{"formula": "MgTi₂Pd₉", "sg": "P4/mmm, tetragonal", "case": "Va_Ti⁰ center, simulation box of 48 atoms", "xc": "PBEsol", "density of states N(E) averaged over approximately E_F ± 0.4 eV [states/eV per atom]": 0.750}
{"formula": "Ta2NbMoTe8", "sg": "Imm2", "xc": "LDA", "density of states N(E) averaged over approximately E_F ± 0.4 eV [states/eV per atom]": 0.666}
{"formula": "Sc₆As₅Se", "sg": "C2/m, monoclinic", "xc": "r²SCAN", "minimum atomic pair distance r_min [Å]": 2.688}
{"formula": "NiCu₂Al₂", "case": "film, in (010) orientation,, ~7 Å thick ({001} of the parent tetragonal lattice)", "xc": "HSE06", "remark": "doubtful", "density of states N(E) averaged over approximately E_F ± 0.2 eV [states/eV per atom]": 0.248}
{"formula": "Ca₃PCl₃ perovskite", "xc": "r²SCAN", "volume [Å³ per atom]": 26.3, "measured": "volume = 26.22 Å³/atom (diffraction)"}
{"formula": "Sc2Sb2STe5", "case": "sheet", "xc": "PBEsol", "remark": "doubtful", "CBM depth below vacuum [eV]": 4.29}
{"formula": "BaYPt₂P₂ (11-20)", "sg": "P-3m1, trigonal", "case": "film thickness 10.3 Å", "xc": "PBEsol", "calculated band gap [eV]": 0.00}
{"formula": "Y₂CoAuC", "sg": "Cmmm, orthorhombic", "xc": "PET-OMat-S (machine-learned potential)", "volume [Å³ per atom]": 18.2}